Within DFT (PBEsol), cubic strontium metavanadate [Fm3̄m] (on the lattice of CaV2O6) is found to have a theoretical band gap of 0.0 eV.
monoclinic Ga₃P₂N [Cc] (-2.4% uniaxial strain along [010], other dimensions held) was studied in HSE06@PBE, where its theoretical band gap equals 1.9 eV.
Within revTPSS, rhombohedral Ti₂Co₃Ag [R3̄m] (remark: doubtful) is found to have a theoretical band gap of 0.0 eV.
Within DFT (PBE), InGaO3 [Cm] (+3% biaxial strain in the (100) plane, other dimensions held) is found to have a theoretical band gap of 0.7 eV. Measurements on unstrained InGaO3 (β-Ga2O3 type, C2/m) find a band gap of 3.3 eV (approximate).
Within rev-vdW-DF2, AsCl3 [P212121] (-3% uniaxial strain along [001], other dimensions held) is found to have a theoretical band gap of 3.5 eV.
ilmenite CdSnO3 [R-3] was studied in GLLB-SC, where its theoretical band gap equals 2.9 eV. Experiment gives CdSnO3 (R-3) a band gap of 3.07 eV (ilmenite).
2H-gallium phosphide was studied in r2SCAN meta-GGA, where its theoretical band gap equals 1.7 eV. In the lab, GaP (P63mc) shows a band gap of 2.19 eV (nanostructure, film, 10 K, photoluminescence excitation).
tetragonal SnSeN₂S [I4̄m2] (+2% uniaxial strain along [110], other dimensions held) was studied in TPSS, where its theoretical band gap equals 0.0 eV.
monoclinic Ga₄P₂AsSb [Cm] (+0.75% shear strain between [100] and [010]) was studied in DFT-LDA, where its theoretical band gap equals 0.0 eV.
Within HSE06@PBE, orthorhombic tantalum pentoxide [Pmmn] (-1.5% uniaxial strain along [010]) is found to have a theoretical band gap of 4.2 eV. When unstrained Ta2O5 (phase not stated) is measured, the band gap is 4.0 eV (approximate).
Within DFT (PBE), rhombohedral In₅PAs₂Sb₂ [R3m] (at 0.5 GPa) is found to have a theoretical band gap of 0.0 eV.
Within GW (G0W0@PBE), trigonal PbHgTe₂ [P3m1] is found to have a theoretical band gap of 0.6 eV.
Within vdW-DF, trigonal Hf₂S₂SeTe [P3m1] (on the lattice of Mo2S2SeTe) is found to have a theoretical band gap of 0.0 eV.
Within r2SCAN meta-GGA, orthorhombic SnSi₂O₆ [C222] is found to have a theoretical band gap of 3.9 eV.
Within DFT (PBE), monoclinic hexaindium heptasulfide [P2₁/m] (at 6 GPa) is found to have a theoretical band gap of 0.0 eV. As measured, In6S7 (P21/m) at ambient pressure has a band gap of 0.64 eV (single crystal, electrical conductivity and Hall coefficient against temperature).
orthorhombic bismuth oxide [Fdd2] was studied in HSE06@PBE, where its theoretical band gap equals 3.1 eV. Experiment gives Bi2O3 (monoclinic alpha (JCPDS 71-2274), P21/c) a band gap of 2.79 eV (powder, UV-vis diffuse reflectance).
Within DFT (PBEsol), Ba2ZrTiO6 [P4mm] is found to have a theoretical band gap of 2.3 eV. Experiment gives Ba2ZrTiO6 (alloy, Pm-3m) a band gap of 3.3 eV (diffuse reflectance).
tetragonal SrFeNO₂ [P4/mmm] (-1% biaxial strain in the (001) plane) was studied in DFT (PBE), where its theoretical band gap equals 0.0 eV.
Within PBEsol+D3(BJ), 4H-silicon carbide is found to have a theoretical band gap of 2.3 eV. In the lab, it shows a band gap of 3.3 eV (4H, indirect).
Within PBE+D3, monoclinic Ag₂Cu₃InSn₂ [Pm] (at 3 GPa) is found to have a theoretical band gap of 0.0 eV.
TaNbN2 [P-6m2] (+4.5% uniaxial strain along [11-20]) was studied in TPSS, where its theoretical band gap equals 0.0 eV.
Within DFT (PBEsol), monoclinic FeCoB₂ [P2₁/m] (+4.5% uniaxial strain along [001]) is found to have a theoretical band gap of 0.0 eV.
Within DFT (PBE), tetragonal Ta₂Co [I4/mcm] is found to have a theoretical band gap of 0.0 eV. As measured, Ta2Co (I4/mcm) has a band gap of 0 eV (C16, a metal, no gap).
Within GW (G0W0@PBEsol), tetragonal titanium dioxide [P4₂/nmc] (at 8 GPa) is found to have a theoretical band gap of 3.8 eV. When TiO2 (phase not stated) at ambient pressure is measured, the band gap is 3.0 eV (bulk).
orthorhombic SnGeSi₆ [Amm2] (+1.6% uniaxial strain along [010]) was studied in LAK, where its theoretical band gap equals 0.6 eV.
An isolated sheet of WMoO₆ (+1.6% biaxial strain in its plane) was studied in r2SCAN meta-GGA, where its theoretical band gap equals 2.0 eV.
Within DFT (PBE), an isolated sheet of SnZnTe₂ (-1.5% biaxial strain in its plane) is found to have a theoretical band gap of 1.0 eV.
Within HSE06 hybrid DFT, Cs2LiSbCl6 [P4/mmm] is found to have a theoretical band gap of 0.6 eV.
Within AM05, tetragonal VNbO₄ [P4̄2₁m] (no spin) is found to have a theoretical band gap of 0.0 eV.
hexagonal sodium sulfide [P6₃/mmc] was studied in r2SCAN meta-GGA, where its theoretical band gap equals 2.4 eV.
Within DFT (PBEsol), orthorhombic KScZr₂O₆ [Amm2] is found to have a theoretical band gap of 3.4 eV.
Within AM05, tetragonal SrTiN₂ [P4/nmm] is found to have a theoretical band gap of 0.7 eV. Experiment gives it a band gap of 1.63 eV (polycrystal, optical absorption edge).